Within r²SCAN, Ti5BBi3 [P63/mcm] is found to have a states at Fermi level with spin-orbit coupling of 0.38 per eV per atom.
Ca3Pd4Zn2 [C2/m] was studied in r²SCAN, where its interband ε2 (3 eV) equals 6.7 and its interband ε2 (5 eV) equals 4.2.
Within r²SCAN+U, Ba2MnO6Sc [Fm-3m] is found to have a field gradient Vzz (Ba) of 0.00 ×10²¹ V/m², a field gradient Vzz (Mn) of 0.00 ×10²¹ V/m², a field gradient Vzz (Sc) of 0.00 ×10²¹ V/m², a field gradient Vzz (O) of 4.46 ×10²¹ V/m², a field gradient's asymmetry (O) of 0.00 and a quadrupole coupling size (O) of 2.76 MHz.
Within r²SCAN, Mg3Au12In [P4/mmm] is found to have a states at the Fermi level of 0.29 per eV per atom.
Within r²SCAN, Pd2CuZn8 [P-1] is found to have a volume of 13.7 Å³/atom.
Within r²SCAN, Al2CaSi2 [P63/mmc] is found to have a volume of 21.1 Å³/atom. Experiment gives Al2CaSi2 (P-3m1) a volume of 21.11 Å³/atom (diffraction).
Hg3SiTe2F6 [C2/m] was studied in r²SCAN + SOC, where its r2SCAN gap with the coupling equals 2.63 eV.
Within r²SCAN, dicesium carbonate [P21/c] is found to have an electrons per atom (filled shells, Cs 5p) of 5.9, a band centre from the valence band top (filled shells, Cs 5p) of -7.42 eV, an electrons per atom (filled shells, C 2p) of 1.4, a band centre from the valence band top (filled shells, C 2p) of -5.49 eV, an electrons per atom (filled shells, O 2p) of 4.9 and a band centre from the valence band top (filled shells, O 2p) of -2.73 eV.